According to r²SCAN, NiZr6Ge2 [No. 189] has a cell volume per atom of 19.7 A^3/atom.
At the r²SCAN-L level, Ni6CoW [No. 123] shows a mean density of states in a window of roughly ±0.2 eV centred on E_F of 0.702 states/eV per atom, a spin polarization around the Fermi energy of -31.79 % and a maximum atom-resolved spin moment of 1.888 Bohr magnetons.
According to r²SCAN, GaCuNi2 [No. 123] has a calculated band gap E_g of 0.00 eV.
At the r²SCAN level, Sc2S3 [Fddd] (+0.8% uniaxial strain along [001]) (remark: doubtful) shows a conduction-band effective mass of 0.49 m_0.
At the LDA level, Ni5Mo [No. 189] shows a mean density of states in a window of roughly ±0.2 eV centred on E_F of 1.139 states/eV per atom.
According to GGA-PBEsol, sulvanite-type NbCu3Te4 has an optical reflectivity at a wavelength of 589 nm of 49.00 %, a refractive index at 589 nm of 3.378, an absorption index k at 589 nm of 2.707, a refractive index at 193 nm of 1.426 and an absorption index k at 193 nm of 1.557.
According to LAK, InScY2N4 [No. 12] has a conduction-band effective mass of 0.40 m_0.
According to r²SCAN, ZnMgCs2P2 [No. 115] has a cell volume per atom of 28.0 A^3/atom.
At the WC level, Li2BaO2 [No. 141] shows an incompressibility of 65 GPa.
According to r²SCAN, Sn3P4 [P-43m] has a cell volume per atom of 25.3 A^3/atom.
At the r²SCAN level, Fe3HoB2 [No. 191] (remark: doubtful) shows a mean density of states in a window of roughly ±0.2 eV centred on E_F of 1.309 states/eV per atom.
At the GGA-PBEsol level, Y3Co7Ni2 [R-3m] shows a polycrystalline shear wave velocity of 2.490 km s⁻¹ and a Debye temperature from elastic constants of 347.2 K.
At the r²SCAN level, Pt4Ag2Se3S3 [P3m1] shows a formation energy per atom of -0.40 eV per atom.
According to r²SCAN, Cu4BaP2 [No. 166] has a mean density of states in a window of roughly ±0.2 eV centred on E_F of 0.227 states/eV per atom.
At the PET-OMAD-S (machine-learned potential) level, PtCdBa [No. 129] shows a cell volume per atom of 26.2 A^3/atom.
According to GLLB-SC, Tl5Br4I [C2/m] has a calculated band gap E_g of 3.85 eV.
According to GGA-PBEsol, NbTaCs6Po8 [No. 215] has a formation energy per atom of -0.53 eV per atom.
At the GW (G0W0@r²SCAN) level, NiCdRbCsF6 [No. 216] (ferromagnetic order) shows a calculated band gap E_g of 5.78 eV.
According to LDA, HgSrBaGe [No. 215] (remark: doubtful: it includes the strain energy of another functional's geometry) has a total-energy difference E − E(ordered F-43m) of 56.11 meV/atom.
At the PET-OMAD-S (machine-learned potential) level, SnPd5 [No. 59] (with the lattice vectors of Pd5Al) shows an incompressibility of 239 GPa.
At the HSEsol level, hexagonal FeGe [P6/mmm] shows a calculated band gap E_g of 0.00 eV. As measured, it has a band gap of 0 eV (hexagonal kagome (CoSn type), metallic, no gap).
According to LDA, Hf5C4O [Immm] has a mean density of states in a window of roughly ±0.2 eV centred on E_F of 0.185 states/eV per atom.
According to GGA-PBEsol, ScB3N4 [No. 215] (P-42m configuration) has a median photon energy of the optical transitions of 8.059 eV.
According to GGA-PBEsol, PtCuNb16 [No. 65] has a mean density of states in a window of roughly ±0.4 eV centred on E_F of 0.957 states/eV per atom.